First-principles data

| compound | space group | system | method | remark | result | expt. |
|---|---|---|---|---|---|---|
| Ni2In3 | P-3m1 | Li substituting for Ni, 1 in 12 | AM05 | doubtful: it includes the strain energy of another functional's geometry | substitution energy 0.12 eV | - |
| AuLaSi | P-6m2 | (11-20) surface, 8.6 Å film | PET-OMat-S (machine-learned potential) | - | surface energy 1.13 J/m² | - |
| BiCuBaAs | P4/nmm | point defect V_Ba[0], 32-atom cell | r²SCAN | - | mean outward shift of the defect site's first shell of neighbours -0.041 Å; largest shift of a host atom 0.160 Å | - |
| Ga2Ti2Y | I4/mmm | - | SCAN+rVV10 | - | density of states within about 0.2 eV of the Fermi level 0.705 states/eV per atom; spin polarisation near the Fermi level 11.61 %; largest spin moment on one atom 0.842 μB | - |
| Al4NiCoRu2 | P4/mmm | point defect Ir_Ru (site 1 of 2), 1 in 8 | HSE06 | - | substitution energy -0.54 eV | - |
| MgY4Te5 | I4/m | - | PBEsol | - | elastic constant C33 149.4 GPa; elastic constant C44 14.15 GPa; Poisson's ratio (Hill average) 0.327; longitudinal speed of sound in a polycrystal 3.948 km/s; transverse speed of sound in a polycrystal 2.001 km/s; elastic Debye temperature 220.7 K | - |
| Sn2RuLa5 | Pbam | (010) surface, 12.5 Å film | PBEsol | - | surface energy 0.90 J/m² | - |
| Mo3Se4 | R-3 | - | HSE06 | - | computed widest gap near the Fermi level 1.494 eV; computed gap between filled and empty levels 0.165 eV | band gap = 0 eV (Chevrel phase, a metal, no gap) |
| InPd2Mg3 | P4/mmm | - | r2SCAN+SOC | - | density of states within about 0.2 eV of the Fermi level 0.309 states/eV per atom | - |
| Ga2Te5 | Cmc2_1 | ultrathin sheet, 1 layer | rVV10 | - | computed band gap 0.82 eV | Ga2Te5 (I4/m): smallest direct gap = 1.36 eV (film, optical absorption corrected for scattering) |
| Y3LaTe4O4 | C2 | - | r2SCAN+rVV10 | doubtful: it includes the strain energy of another functional's geometry | formation energy -2.57 eV per atom | - |
| MgCs2Br3Cl | Immm | - | r²SCAN | - | bulk modulus 18 GPa | - |
| Nb4Mo3Rh | Pmmm | W substituting for Mo (14-fold site), 1 in 12 | HSE06 | - | density of states within about 0.4 eV of the Fermi level 0.476 states/eV per atom | - |
| stannite ZnCu2GeS4 | I-42m | point defect Se_Cu, 1 in 8 | HSE06 | doubtful: a missing or small moment may come from starting with too little spin, or none | computed widest gap near the Fermi level 0.886 eV; computed gap between filled and empty levels 0.000 eV; net spin moment of the cell 0.000 μB; largest spin moment on one atom 0.000 μB | undoped ZnCu2GeS4 (stannite, I-42m): band gap = 2.25 eV (300 K, direct) |
| wadsleyite-type Zn2SiO4 | - | point defect Sn_Si, 1 in 4 | HISS | - | computed widest gap near the Fermi level 4.454 eV; computed gap between filled and empty levels 4.454 eV | undoped Zn2SiO4 (willemite, R-3): band gap = 5.4 eV |
| Cu3Au-type Pt3Cr | - | point defect Hf_Pt, 1 in 24 | r²SCAN | doubtful | net spin moment of the cell 25.49 μB | - |
| pilsenite (Bi4Te3) | R-3m | Y substituting for Bi (6-fold site), 1 in 16 | HISS | - | computed gap between filled and empty levels 0.126 eV | - |
| ordered W0.5Mo0.5SeTe | C2/m | - | HSE06+D3 | - | computed band gap 1.07 eV | - |
| Al8Cu3Ni3Ir2 | P4mm | point defect Li_Cu (next to 8 Al, 1 Cu and 5 Ir), 1 in 6 | optPBE-vdW | - | density of states within about 0.4 eV of the Fermi level 0.334 states/eV per atom | - |
| Cu2BeGeS4 | C2 | - | r²SCAN | - | onset of strong absorption (10 per μm) 1.991 eV; reflectance at 589 nm 33.44 %; refractive index at 589 nm 3.529; extinction coefficient at 589 nm 0.834; refractive index at 193 nm 2.324; extinction coefficient at 193 nm 1.258 | - |
| PtSbAs | P2_13 | (001) surface, 6.2 Å film | N12-SX | - | electron affinity 4.23 eV | - |
| ordered SnS1.5Te0.5 | P3m1 | point defect Bi_Te, 1 in 4 | LDA | - | substitution energy 0.04 eV | - |
| FeHfP | Pnma | (100) surface, 15.5 Å film | HSE06 | - | density of states within about 0.2 eV of the Fermi level 0.359 states/eV per atom | - |
| Al6Ti7 | R-3m | - | r²SCAN | - | density of states within about 0.4 eV of the Fermi level 0.762 states/eV per atom | - |